Computed values

rVV10 predicts that CsMnBr<sub>3</sub> (P6<sub>3</sub>/mmc) has an isotropic shear modulus of 8.31 GPa, an isotropic Young's modulus of 21.8 GPa, an isotropic Poisson's ratio of 0.314, an elastic constant C11 of 35.3 GPa, an elastic constant C12 of 13.8 GPa and an elastic constant C13 of 8.9 GPa. PBEsol gives alpha-Fe2O3 (R-3c) an isotropic shear modulus of 75.3 GPa, an isotropic Young's modulus of 198 GPa, an isotropic Poisson's ratio of 0.311, an elastic constant C11 of 284 GPa, an elastic constant C12 of 129 GPa and an elastic constant C13 of 117 GPa. Experiment gives it a shear modulus of 91 GPa (hematite, 298 K, isotropic average), a Young's modulus of 228 GPa (298 K), a Poisson's ratio of 0.27 (hematite, approximate) and a C11 of 355.9 GPa (single crystal, 298 K, ultrasonic). OFR2 predicts that V2GeC (P63/mmc) has an isotropic shear modulus of 107 GPa, an isotropic Young's modulus of 272 GPa, an isotropic Poisson's ratio of 0.272, an elastic constant C11 of 300 GPa, an elastic constant C12 of 136 GPa and an elastic constant C13 of 152 GPa. PBE gives eulytite (Bi<sub>4</sub>Si<sub>3</sub>O<sub>12</sub>) an isotropic shear modulus of 48.5 GPa, an isotropic Young's modulus of 112 GPa, an isotropic Poisson's ratio of 0.152, an elastic constant C11 of 121 GPa, an elastic constant C12 of 19.7 GPa and an elastic constant C13 of 19.7 GPa.